First-principles data

| crystal | space group | system | theory | remark | computed energy gap [eV] | experiment |
|---|---|---|---|---|---|---|
| Co2Ir3Ti3 | P-62m | - | HSE06 | - | 0.00 | - |
| In3AlAs2Sb2 | P3m1 | at 4 GPa | r2SCAN+D3(BJ) | - | 0.00 | - |
| In3N2 | C2/m | - | HSE06+D3(BJ) | - | 0.00 | - |
| Au3Pt | P4/mmm | - | HSE06 | - | 0.00 | - |
| BeMg3S4 | I-42m | - | HSE06 | - | 4.53 | - |
| Cd3Zn2Te5 | R3m | +3% uniaxial strain along [11-20], other dimensions held | r²SCAN | - | 1.08 | Zn0.40Cd0.60Te (alloy, F-43m): band gap = 1.84 eV (film, 4.5 K, exciton photoluminescence plus binding energy) |
| periclase (magnesium oxide) | - | +3.6% biaxial strain in the (110) plane | WC | - | 4.03 | unstrained MgO (Fm-3m): band gap = 8.0 eV (probably optical gap) |
| europium disilicide | I4/mmm | - | HSE12s | - | 0.00 | - |
| Ag2LaSe4Y | P2/m | on the lattice of Na2LaYSe4 | r2SCAN+D3(BJ) | - | 2.02 | - |
| Ga2Mg3O6 | R3m | -0.8% biaxial strain in the (0001) plane | r2SCANh | - | 4.20 | - |
| CdZr4 | I4/mmm | - | HSE06 | - | 0.00 | - |
| Cd2P2Ra | P-3m1 | - | SCAN | - | 0.91 | - |
| S2Sn3Te4 | P3m1 | - | HSE12 | - | 0.00 | - |
| ordered GeS0.125Se0.375Te0.5 | R-3m | - | LDA | - | 0.15 | - |
| Bi2S2Te | C2/m | +1.5% uniaxial strain along [100], other dimensions held | HSE06+D3(BJ) | - | 1.59 | - |
| ZnSc2SeTe3 | P1 | - | PBEsol | - | 1.24 | - |
| CuRu2Ti3 | P4/mmm | - | HSE06 | - | 0.00 | - |
| Cd3ZnTe4 | Pmm2 | - | HSE06 | - | 1.60 | - |
| Al2In | Pmmn | - | HSE06 | - | 0.00 | - |
| Ag8Al | I4/mmm | +1.5% biaxial strain in the (110) plane | HISS | - | 0.00 | - |
| ordered Ta0.2Nb0.8 | I4/mmm | - | r2SCAN+SOC | - | 0.00 | - |
| Ni2O5S7Ta4 | Amm2 | - | HSE12 | doubtful | 0.47 | - |
| 2H-SnS2 | P-3m1 | - | DD-PBE0 | - | 2.26 | band gap = 2.2 eV (n-type) |
| vanadium tetraphosphide | C2/c | -2.4% biaxial strain in the (100) plane | HSE06 | - | 0.00 | - |